Crystal, Symmetry, Theory, Volume [Å³ per atom], measured
CaF2, Pmc21, GGA-PBE, 15, "CaF2 (Fm-3m): volume 13.59 Å³/atom (298 K, diffraction)"
Bi3SbTe6, Cm, MACE-MPA-0+D3(BJ) (machine-learned potential), 33, -
Ba3Ti2SnO9, Cmmm, SevenNet-0 (machine-learned potential), 14, -
Li₂TaNbO₆ (lithium tantalum niobium oxide), "R3, rhombohedral", GGA-PBE, 11, -
intermetallic NiAuSn₈, "C222, orthorhombic", SevenNet-0 (machine-learned potential), 25, -
In2GeSiO7, Cm, GGA-PBEsol, 12, -
Ti3Se4, P63/m, GGA-PBE, 22, -
Ca2Mg4AsN3, Cm, PET-MAD-S 1.6 (machine-learned potential), 16, -
lithium selenate (Li₂SeO₄), "Cmcm, orthorhombic", GGA-PBEsol, 11, Li2SeO4 (R-3): volume 12.41 Å³/atom (diffraction)
CoFe, P21/m, MACE-MPA-0 (machine-learned potential), 12, CoFe (Pm-3m): volume 11.66 Å³/atom (diffraction)
TaWO₄ (tantalum tungsten oxide), "Cmmm, orthorhombic", GGA-PBEsol, 11, -
YCu₂Ge₂ (yttrium copper germanide), "I4/mmm, tetragonal", GGA-PBEsol, 16, -
GaAlP₂ (gallium aluminum phosphide), "Pmc2₁, orthorhombic", PET-OMat-S (machine-learned potential), 21, -
Y₃AlIn₂N₆ (yttrium aluminum indium nitride), "P3m1, trigonal", SevenNet-0 (machine-learned potential), 16, -
ferroelectric LN, "R3c, rhombohedral", DFT-LDA, 10, "volume 10.62 Å³/atom (293 K, diffraction)"
IrPd2NiGe2, P-4m2, PET-OMat-S (machine-learned potential), 15, -
BaCu2As2, I4/mmm, GGA-PBEsol, 20, -
intermetallic TaNb₂Ru₉, "P3̄m1, trigonal", PET-OMat-S (machine-learned potential), 15, -
AlN, F-43m, GGA-PBE, 11, AlN (P63mc): volume 10.43 Å³/atom (diffraction)
titanium (Ti), "Im3̄m, cubic", GGA-PBE, 17, "volume 17.68 Å³/atom (298 K, diffraction)"
GeS₂Se₂Sn, "C2/m, monoclinic", rev-vdW-DF2, 23, -
HfMoN₂ (hafnium molybdenum nitride), "P6̄m2, hexagonal", DFT-LDA, 10, -
BN, Fmm2, DFT-LDA, 9, BN (F-43m): volume 5.91 Å³/atom (diffraction)
TaIrSi (tantalum iridium silicide), "Pnma, orthorhombic", PET-MAD-S 1.6 (machine-learned potential), 15, volume 14.64 Å³/atom (diffraction)
Al₃GaH₁₂ (aluminum gallium hydride), "R3̄m, rhombohedral", r²SCAN, 12, -
TiSn₂S₆ (titanium tin sulfide), "C2/m, monoclinic", PET-OMAD-S+D3(BJ) (machine-learned potential), 20, -
AgC (silver carbide), "P6₃/mmc, hexagonal", r²SCAN, 15, -
Ge₂O₆Sn, "C2, monoclinic", GGA-PBE, 16, -
La4N3H2F, P2/m, GGA-PBEsol, 17, -
K₈O₁₂SiSn₃, "Pm, monoclinic", GGA-PBEsol, 17, -
TiNbCo6, P4/mmm, GGA-PBE, 12, -
AsGa₂Sb, "P3m1, trigonal", PET-OMat-S (machine-learned potential), 27, -